Within r2SCAN+rVV10, Sm3AlO6 in Cmc2_1 is found to have a cell volume per atom of 13.9 A^3/atom.
the Ir2HfIn(213) surface in I4/mmm was studied in DFT (r2SCAN), where its surface energy γ equals 2.06 J m-2.
the SrPtSn(11-20) surface in P-62m was studied in DFT (PBEsol), where its surface energy γ equals 0.86 J m-2.
ThSnTe3 in Pnma was studied in r2SCAN+rVV10, where its density equals 6.23 g/cm3, its signed distance to the hull of all other phases (positive above) equals 60 meV/atom and its E_coh equals 4.34 eV atom⁻¹.
Within hybrid DFT (HSE06), PbZn31Te32 in P-4m2 is found to have a computed VBM–CBM gap of 1.13 eV.
Within DFT (r2SCAN), the LaW4B4(110) surface in P4_2/n is found to have a surface energy γ of 1.88 J m-2.
Within hybrid DFT (HSE06), Ba2CaSnTe4 in Ama2 is found to have a net spin moment of 0.00 μ_B/atom.
Within DFT (r2SCAN), La5Ti2O12 in C2/m (remark: with most of the surface rearranged) is found to have a Wulff shape elongation of 1.37, a flatness of the equilibrium crystal habit of 1.16, a fraction of the Wulff shape covered by the predominant {hkl} family of 49 %, a ⟨γ⟩_Wulff of 0.68 J m-2, a formation energy ΔEf for a 5 nm crystallite of -3.433 eV atom⁻¹ and an equilibrium crystal shape (ECS) sphericity Ψ of 0.88.
Ba6Ru3O14 in P3 was studied in DFT (r2SCAN), where its net spin moment equals 0.00 μ_B/atom.
CsHf10Te4 in P4/mmm was studied in r2SCAN+rVV10, where its net spin moment equals 0.00 μ_B/atom.
Within rev-vdW-DF2, ScSe3 in P2_1/m is found to have a density of 5.05 g/cm3, a signed distance to the hull of all other phases (positive above) of 112 meV/atom and an electronic density of states at the Fermi level N(EF) of 0.48 per eV per atom.
Mo2TcGe3Si3 in Pnma was studied in DFT (r2SCAN), where its density equals 7.43 g/cm3, its signed distance to the hull of all other phases (positive above) equals 33 meV/atom, its E_coh equals 5.10 eV atom⁻¹ and its electronic density of states at the Fermi level N(EF) equals 0.19 per eV per atom.
Within DFT (r2SCAN), PbHg10Ge4Te20 in I-4 is found to have a density of 7.02 g/cm3, a signed distance to the hull of all other phases (positive above) of 25 meV/atom and an E_coh of 2.10 eV atom⁻¹.
ZrAu3 in Pmmn was studied in DFT (r2SCAN), where its density equals 15.51 g/cm3, its signed distance to the hull of all other phases (positive above) equals -19 meV/atom, its E_coh equals 4.54 eV atom⁻¹ and its electronic density of states at the Fermi level N(EF) equals 0.49 per eV per atom.
Ti30WMo6N39 in P1 was studied in DFT (r2SCAN), where its shear modulus of elasticity equals 191 GPa and its E-modulus equals 469 GPa.
Within DFT (r2SCAN), Ti5Os4 in R-3 is found to have a shear modulus of elasticity of 126 GPa and an E-modulus of 321 GPa.
Within DFT (r2SCAN), SrCaBN2F in Pnma is found to have a cell volume per atom of 14.8 A^3/atom.
The (210) surface of CsCl-type RhIn in Pm-3m was studied in r2SCAN+rVV10, where its surface energy γ equals 1.76 J m-2.
In experiments on V2O5 (Pmmn), the smallest direct gap is 2.3 eV (powder, diffuse reflectance). B-V2O5 in C2/c was studied in hybrid DFT (HSE06), where its computed minimum vertical gap between the valence and conduction bands equals 2.81 eV.
A neutral O vacancy in NdCu3Ru4O12 in Im-3 was studied in DFT (r2SCAN) (remark: 4f moments left out), where its net moment change per monovacancy (ΔM_vac) equals 0.02 Bohr magnetons.
Within GW (G0W0@r2SCAN), K3V2AsO8 in P1 is found to have a computed VBM–CBM gap of 5.04 eV.
Within HSE06, as a correction to r2SCAN+rVV10, the Cu4In3AlSe8(001) surface in P1 is found to have an ionization energy (HSE06) of 5.71 eV and an EA (HSE06, most stable surface) of 4.60 eV.
Within r2SCAN+rVV10, the Zr6SiBr12(3-2-12) surface in R-3 (remark: perhaps lowered by a distortion) is found to have a surface energy γ of 0.31 J m-2.
A beryllium-on-aluminum substitution (Be_Al) in trichlorosulfonium tetrachloroaluminate in Pc was studied in r2SCAN+rVV10, against HSE06's band edges, where its depth of the deepest CTL from the closest band edge equals 1.51 eV, its donor level below the CBM equals 3.03 eV and its dopant acceptor ionisation energy from the valence-band edge equals 1.51 eV.